Calculations on a 2D sheet of SnSSe with DFT (r2SCAN) (remark: doubtful) yield a valence band maximum below the vacuum level of 6.69 eV.
Calculations on a 2D sheet of GaInS2 with PET-OMAD-S+D3(BJ) (machine-learned potential) yield a lowest zone-centre optic mode frequency (negative when imaginary) of 51.27 cm⁻¹.
With DFT-PBEsol, we obtain for Pb3Sr (Pm-3m) ((111)-plane biaxial strain: +3%) (remark: doubtful) a mean Fermi velocity ⟨vF⟩ of 5.194 10⁵ m/s.
With DFT-PBEsol, we obtain for TaMo5N6 (C2/m) (-2.4% uniaxial strain along [010]) a density of electronic states g(E) within roughly 0.4 eV on either side of the Fermi level of 0.429 states/eV per atom, a strain energy per atom of 9.192 meV per atom and a uniaxial normal stress (compression negative) of -12.60 GPa.
With TPSS, we obtain for Hg2MgPAs (P3m1) a density of electronic states g(E) within roughly 0.2 eV on either side of the Fermi level of 0.244 states/eV per atom.
With BLYP, we obtain for PtGe3Se3Te (P4/mmm) (under uniaxial strain of +2% in the [110] direction, other dimensions fixed) (remark: doubtful) a density of electronic states g(E) within roughly 0.2 eV on either side of the Fermi level of 0.228 states/eV per atom.
With WC, we obtain for hexagonal close-packed lutecium a density of electronic states g(E) within roughly 0.2 eV on either side of the Fermi level of 1.632 states/eV per atom and a mean Fermi velocity ⟨vF⟩ of 3.104 10⁵ m/s.
With PET-MAD-S 1.6+D3(BJ) (machine-learned potential), we obtain for GaAlAs2 (Cm) a volume per atom of 22.5 Å^3/atom.
Calculations on Ag2HfBaSb4 (P4mm) with DFT-PBEsol yield a density of electronic states g(E) within roughly 0.2 eV on either side of the Fermi level of 0.402 states/eV per atom.
With DFT-PBEsol, we obtain for Sc4InN5 (C2/m) (-1% uniaxial strain along [010]) a calculated minimum direct band gap of 1.297 eV.
Calculations on SnSi3C4 (P-43m) with DFT (LDA) yield a calculated minimum direct band gap of 1.758 eV.
With PBE+U, we obtain for InAuEu (Pnma) a volume per atom of 26.5 Å^3/atom. Experimentally, it has a volume of 25.03 Å³/atom (diffraction).
With HSE06@PBE, we obtain for tin monocarbide (P63mc) ((0001)-plane biaxial strain: +3%) a calculated minimum direct band gap of 1.166 eV.
With MACE-MPA-0 (machine-learned potential), we obtain for PbTaAsO6 (P312) a volume per atom of 14.3 Å^3/atom.
With PBE+D3(BJ), we obtain for I (Fmmm) (at 2 GPa) a volume per atom of 36.3 Å^3/atom. As measured, I (Cmce) at ambient pressure has a volume of 42.63 Å³/atom (diffraction).
With DFT-PBEsol, we obtain for NbCu2 (Fd-3m) a mass density of 9.139 g/cm³, a ⟨dNN⟩ of 2.557 angstrom, an a of 6.838 angstrom and an avg. NN distance at the Cu site (6 neighbors) of 2.418 angstrom.
Calculations on RuLaCa2O6 (R-3) with MACE-MPA-0 (machine-learned potential) (remark: not the ground state) yield a Hill-averaged shear modulus GH of 49.33 GPa, a Young's modulus (Voigt–Reuss–Hill average) of 129.8 GPa, a C11 of 210.3 GPa, a C12 of 97.48 GPa, a C13 of 73.24 GPa and a C33 of 164.3 GPa.
Calculations on Co10TiCa (P6/mmm) ((0001)-plane biaxial strain: -3%) with DFT-PBE (remark: doubtful) yield a volume per atom of 12.6 Å^3/atom.
With MACE-MPA-0 (machine-learned potential), we obtain for SnGe2Si2 (Cm) ((100)-plane biaxial strain: -1%) a strain energy per atom of 1.881 meV per atom and an avg. in-plane stress (+ = tension) of -1.256 GPa.
Calculations on a sheet of Si with RPBE yield a lowest zone-centre optic mode frequency (negative when imaginary) of -124.8 cm⁻¹.
Calculations on a 2D sheet of WSSe with revPBE yield a calculated minimum direct band gap of 1.645 eV.
With DFT-PBEsol, we obtain for Ta3CS2 (Amm2) a heat of formation of -0.43 eV per atom.
Calculations on AlCuAsCl (R3m) (+2.4% biaxial strain parallel to (0001), zero out-of-plane strain) with vdW-DF-cx yield a calculated minimum direct band gap of 1.328 eV.
With DFT (LDA), we obtain for cubic HfO2 (Fm-3m) a mass density of 11.21 g/cm³, a ⟨dNN⟩ of 2.163 angstrom, an a of 4.996 angstrom and an avg. NN distance at the Hf site (8 neighbors) of 2.163 angstrom. Experimentally, it has a density of 10.43 g/cm³ (cubic) and a = 5.12 Å (fluorite).